Calculated properties

In the lab, unstrained ZnS0.5Te0.5 (alloy) shows a band gap of 2.36 eV. tetragonal ordered ZnS₀.₅Te₀.₅ (P4̄m2, #115) (-1.5% equibiaxial strain in (001)) was studied in HSEsol, where its calculated VBM–CBM gap equals 1.77 eV. Within WC, rhombohedral KO₃Br (R3m, #160) (+2.4% equibiaxial strain in (0001)) is found to have a m_h* (harmonic average over directions) of 3.488 m_e. Within GGA-PBE, cubic TiNbMoAl (F4̄3m, #216) is found to have an avg. Fermi velocity v_F of 2.108 10⁵ m/s. In the lab, unstrained Ca3PCl3 (Pm-3m) shows a volume of 26.22 Å³/atom (diffraction). Within PET-MAD-S 1.6+D3(BJ) (machine-learned potential), cubic Ca₃PCl₃ (Pm3̄m, #221) (+3% equibiaxial strain in (001)) is found to have a volume per atom of 27.2 Å3/atom. Within GGA-PBEsol, D022 vanadium trialuminide (-0.8% uniaxial deformation along [110]) is found to have a volume per atom of 14.3 Å3/atom. rhombohedral Nb₃W₃Al₂ (R32, #155) was studied in GGA-PBE, where its N(E) within ~0.2 eV of E_F equals 0.960 states/eV per atom. trigonal SrGaSnH (P3m1, #156) was studied in PW91, where its calculated VBM–CBM gap equals 0.35 eV. Experimentally, Ag (Fm-3m) at ambient pressure has a volume of 17.05 Å³/atom (293 K, diffraction). Ag (Fm-3m) (at 9 GPa) was studied in GGA-PBEsol, where its volume per atom equals 15.6 Å3/atom. When CaSi2 (layered Zintl phase, R-3m) is measured, the highest zone-centre phonon is 415 cm⁻¹ (powder, Raman spectroscopy). Within GGA-PBEsol, α-ThSi2-type calcium disilicide (remark: without LO-TO splitting) is found to have a maximum zone-center phonon frequency (no LO-TO splitting) of 471 cm^-1. Within revPBE, antifluorite lithium sulfide (Fm3̄m, #225) is found to have a calculated E_g^dir of 4.145 eV. Within GGA-PBEsol, trigonal TiSi₂C₃ (P3m1, #156) (ε_biax = +1.5% in the (0001) plane, all other strains zero) is found to have a nearest-neighbor distance averaged over all atoms of 1.927 Å, a minimum distance from Ti to its nearest neighbors of 2.000 Å and a largest Ti–ligand distance in the first coordination shell of 2.078 Å. fluorite-type cobalt disilicide (Fm3̄m, #225) was studied in GGA-PBE, where its N(E) within ~0.2 eV of E_F equals 0.356 states/eV per atom and its avg. Fermi velocity v_F equals 7.212 10⁵ m/s. rock-salt hafnium carbide (Fm3̄m, #225) was studied in GGA-PBE, where its volume per atom equals 12.6 Å3/atom. In2AlAs3 (I-4m2) was studied in rSCAN, where its volume per atom equals 26.4 Å3/atom. In the lab, unstrained ZnTe (zinc blende, F-43m) shows a band gap of 2.25 eV. Within RPBE, cubic ZnTe (zinc telluride) (F4̄3m, #216) (+0.5% equibiaxial strain in (111)) is found to have a calculated VBM–CBM gap of 0.96 eV. When Pt2In3 (P-3m1) is measured, a = 4.53, c = 5.51 Å (D5_13). Within GGA-PBEsol, trigonal Pt₂In₃ (P3̄m1, #164) is found to have a mass density of 12.31 g cm⁻³, a nearest-neighbor distance averaged over all atoms of 2.725 Å, a length of lattice vector a of 4.541 Å, a c lattice constant of 5.547 Å and an average first-shell bond length around the In site of 2.959 Å. Measurements on ZnS (F-43m) at ambient pressure find a volume of 19.78 Å³/atom (diffraction). Within GGA-PBEsol, zinc-blende ZnS (F-43m) (at 5 GPa) is found to have a volume per atom of 18.2 Å3/atom. Within GGA-PBE, w-boron nitride (P6₃mc, #186) (-1.2% equibiaxial strain in (101̄0)) is found to have a strain energy per atom of 6.177 meV atom⁻¹ and an average of the two in-plane principal stresses (tension taken as positive) of -12.78 GPa. In experiments on LaC2 (I4/mmm) at ambient pressure, the volume is 16.95 Å³/atom (diffraction). Within PET-OMat-S (machine-learned potential), tetragonal lanthanum dicarbide (I4/mmm, #139) (at a pressure of 12 GPa) is found to have a volume per atom of 15.3 Å3/atom. trigonal ZrMoN (P3m1, #156) was studied in MACE-MPA-0 (machine-learned potential), where its softest optical mode frequency at q = 0 (negative if unstable) equals 77.88 cm^-1. As measured, LaTe (Fm-3m) has a formation enthalpy of -279.2 kJ/mol (298 K, Knudsen effusion mass spectrometry). Within r2SCAN meta-GGA, NaCl-type lanthanum monotelluride is found to have an E_f of -1.84 eV/atom. hexagonal TiP (titanium phosphide) (P6₃/mmc, #194) was studied in r2SCAN meta-GGA, where its electron-phonon resistivity at 300 K equals 27.3 micro-ohm cm. Measurements on Al0.5Ga0.5N (alloy, wurtzite, P63mc) find a hole mobility of 2.7 cm²/(V s) (film, 2.2e+17 carriers per cm³, p-type, Mg-doped, on AlN/sapphire template). Within PBEsol on HSE06 bands+SOC, GaAlN2 (P4/mmm) (-2.4% biaxial strain in the (001) plane) (remark: doubtful) is found to have a μ_p at 300 K (isotropic average) of 71.49 cm² V⁻¹ s⁻¹, a mean mobility of holes parallel to the strained plane at 300 K of 106.6 cm² V⁻¹ s⁻¹ and a hole mobility perpendicular to the strained plane at 300 K of 1.263 cm² V⁻¹ s⁻¹. Within r2SCAN meta-GGA, cubic InAlSi (F4̄3m, #216) (remark: doubtful: it includes the strain energy of another functional's geometry) is found to have an E_f of 0.33 eV/atom. cubic ZnIn₂ (Fm3̄m, #225) was studied in r2SCAN meta-GGA, where its volume per atom equals 23.3 Å3/atom. Within SCAN, rhombohedral TiSiC₂ (R3m, #160) is found to have a m_h* (harmonic average over directions) of 1.375 m_e. As measured, GaAl2N3 (alloy, P63mc) has a band gap of 4.87 eV (film, optical transmittance and reflectance). Within GGA-PBE, trigonal GaAl₂N₃ (P3̄m1, #164) is found to have a calculated VBM–CBM gap of 2.93 eV. O3-NaScO₂ (R3̄m, #166) was studied in GGA-PBEsol, where its elastic modulus C33 equals 175.2 GPa, its elastic modulus C44 equals 51.37 GPa, its Poisson's ratio from the Hill-averaged bulk and shear moduli equals 0.223, its polycrystalline longitudinal sound velocity equals 7.695 km s⁻¹, its polycrystalline shear wave velocity equals 4.595 km s⁻¹ and its elastic Debye temperature θ_D equals 668.3 K. Within optB88-vdW, L12 Pt₃Sn is found to have a N(E) within ~0.4 eV of E_F of 0.329 states/eV per atom. rock-salt magnesium sulfide (Fm3̄m, #225) (-1.5% uniaxial deformation along [110]) was studied in r2SCAN meta-GGA, where its strain energy per atom equals 1.797 meV atom⁻¹ and its stress along the uniaxial loading direction (positive for tension) equals -2.226 GPa. Within GGA-PBEsol, cubic MgAu (Pm3̄m, #221) (in the MgPd lattice) is found to have an electron-phonon resistivity at 300 K of 3.8 micro-ohm cm. tetragonal Ga₂AlNAs₂ (I4̄m2, #119) (+1% equibiaxial strain in (001)) was studied in GGA-PBEsol, where its length of lattice vector a equals 3.781 Å, its c lattice constant equals 15.60 Å, its mass density equals 4.920 g cm⁻³, its nearest-neighbor distance averaged over all atoms equals 2.255 Å, its minimum distance from Al to its nearest neighbors equals 2.405 Å and its largest Al–ligand distance in the first coordination shell equals 2.405 Å.